DFT results

| Formula | Symmetry | Case | lab value | Theory | Remark | Result |
|---|---|---|---|---|---|---|
| cesium azide (CsN3) | R-3m | - | - | r2SCAN meta-GGA | - | electron effective mass m* 0.82 m0 |
| barium hexafluorogermanate (BaGeF6) | R-3m | - | - | PET-MAD-S 1.6 (machine-learned potential) | - | formation energy per atom -3.4 eV/atom |
| ordered Cd0.5Zn0.5S0.5Se0.5 | R3m | - | Cd0.5Zn0.5S0.5Se0.5 (wurtzite, P63mc): band gap = 2.45 eV (film, 300 K, optical transmission) | HSE06 hybrid DFT | - | computed VBM–CBM gap 1.6 eV |
| In2S2Se | I41md | - | - | r2SCAN meta-GGA | without LO-TO splitting | top zone-centre optical mode 348 1/cm |
| CaIn2Te4 | Cccm | - | - | HSE06 hybrid DFT | - | computed VBM–CBM gap 1.5 eV |
| SnSi6C | Pm | -2.25% biaxial strain in (100), no Poisson relaxation | - | r2SCAN+rVV10 | - | strain energy 15.34 meV atom⁻¹; average in-plane stress (σ_xx + σ_yy)/2 (tensile > 0) -6.220 GPa |
| ScIn2S4Br | C2/m | - | - | HSE06 hybrid DFT | - | density 4.343 g/cc; average nearest-neighbor distance 2.608 angstrom; unit-cell parameter a 12.12 angstrom; lattice parameter b 3.674 angstrom; c 9.214 angstrom; ∠(a, c) of the conventional cell 115.8 degrees |
| CaBiO2Cl | P21/m | - | - | r2SCAN meta-GGA | - | static relative permittivity 13 |
| CsTiO6Cl | P312 | - | - | DFT (PBEsol) | without LO-TO splitting | top zone-centre optical mode 741 1/cm |
| TaNbMn | Ima2 | - | - | r2SCAN meta-GGA | - | formation energy per atom 0.2 eV/atom |
| Pt4Cu | I4/m | - | - | HSE06 hybrid DFT | - | lowest Γ-point phonon frequency excluding acoustic modes (imaginary reported as negative) 104.9 1/cm |
| ZrMo3S4Se2Te2 | P1 | - | - | rVV10 | doubtful: it relaxed to a cell whose proportions differ from the given one's by over 8% | computed VBM–CBM gap 0.0 eV |
| B5N2P2As | R3m | - | - | DFT (PBEsol) | - | lowest Γ-point phonon frequency excluding acoustic modes (imaginary reported as negative) 132.4 1/cm |
| ScRhFeCd | F-43m | - | - | r2SCAN+rVV10 | - | formation energy per atom -0.2 eV/atom |
| Ta2NbV3Mn6 | Cmmm | +1% (010) biaxial strain | - | r2SCAN meta-GGA | - | maximum first-shell bond length around vanadium 2.540 angstrom; perpendicular strain ε_⊥ along the (010) normal -0.899 % |
| ordered W0.25Mo0.75Se2 | P-6m2 | +0.75% strain applied along the [11-20] axis | - | PET-OMAD-S+D3(BJ) (machine-learned potential) | - | strain energy 0.585 meV atom⁻¹; uniaxial stress σ (positive in tension) 1.321 GPa |
| TaRhCu2 | I4/mmm | - | - | HSE06 hybrid DFT | - | density of states within about 0.2 eV of the Fermi energy 0.487 states/eV per atom; mean Fermi speed 4.621 10⁵ m/s |
| cobalt antimony sulfide (CoSbS) | P213 | - | CoSbS (Pbca): band gap = 0.69 eV (thermal gap from high-temperature resistivity, Arrhenius fit of resistivity) | HSE06 hybrid DFT | - | computed VBM–CBM gap 1.4 eV |
| Sc2TaRu3Si3 | Amm2 | - | - | LAK | - | V/N 16 Å³ per atom |
| ordered Mg0.5Zn0.5SiSb0.5P1.5 | P1 | - | - | HISS | - | computed VBM–CBM gap 1.9 eV |
| Ti3Co2Cu | P4/mmm | -1.5% (001) biaxial strain | - | DFT (PBEsol) | - | lowest Γ-point phonon frequency excluding acoustic modes (imaginary reported as negative) 90.77 1/cm |
| ordered Hf0.5Ti0.5WSi2 | Pm | - | - | TM | doubtful: it includes the strain energy of another functional's geometry | formation energy per atom -0.5 eV/atom |
| thallium(I) iodate (TlIO3) | R3m | - | - | r2SCAN meta-GGA | - | V/N 18 Å³ per atom |
| CaSnSeO6 | P312 | - | - | DFT (PBEsol) | - | incompressibility 108 GPa |